Calculated properties

[MS-B86bl] FeCo2Ni9 [P4/mmm, No. 123], at 4 GPa: magnetic moment per atom = 1.11 μ_B/atom
[GLLB-SC] In2GaSe2S [P3m1, No. 156], at 1.5 GPa: effective mass of electrons = 0.14 mₑ
[DFT (r2SCAN)] ZrW2 [P63/mmc, No. 194]: C33 = 347.3 GPa, C44 = 73.24 GPa, Poisson's ratio (Voigt–Reuss–Hill average) = 0.324, longitudinal wave velocity of the polycrystalline aggregate = 4.977 km/s, aggregate shear-wave velocity VS = 2.542 km/s, elastic-constant Debye temperature TD = 320.4 K
[DFT (PBEsol)] CaLa2CoO6 [R-3, No. 148]: cell volume per atom = 12.5 Å3/atom
[DFT (r2SCAN)] B2 IrAl: cell volume per atom = 13.4 Å3/atom
[DFT (r2SCAN)] YCo2As2 [I4/mmm, No. 139]: calculated band gap Eg = 0.00 eV
[hybrid DFT (HSE06)] Cs2InCl5 [P4/mmm, No. 123] (remark: doubtful): directionally averaged hole effective mass (harmonic mean) = 1.877 mₑ
[DFT (r2SCAN)] Ba2SrV2O8 [R-3m, No. 166]: enthalpy of formation = -3.16 eV per atom
[r²SCAN+rVV10] C10H10O2S2 [C2/c, No. 15], -1.5% biaxial strain in the (010) plane: cell volume per atom = 10.0 Å3/atom [experimental value: unstrained C10H10O2S2 (C2/c): volume 10.54 Å³/atom (153 K, diffraction)]
[DFT (LDA)] 1T-NbS2: enthalpy of formation = -1.17 eV per atom [experimental value: NbS2 (phase not stated): formation enthalpy -356 kJ/mol (298.15 K)]
[r²SCANh] Sn3HfS3Se5 [P3m1], +2% biaxial strain in the (0001) plane, other dimensions held: calculated band gap Eg = 1.58 eV
[PET-OMat-S (machine-learned potential)] In2Ga2PSb3 [P3m1, No. 156]: enthalpy of formation = -0.08 eV per atom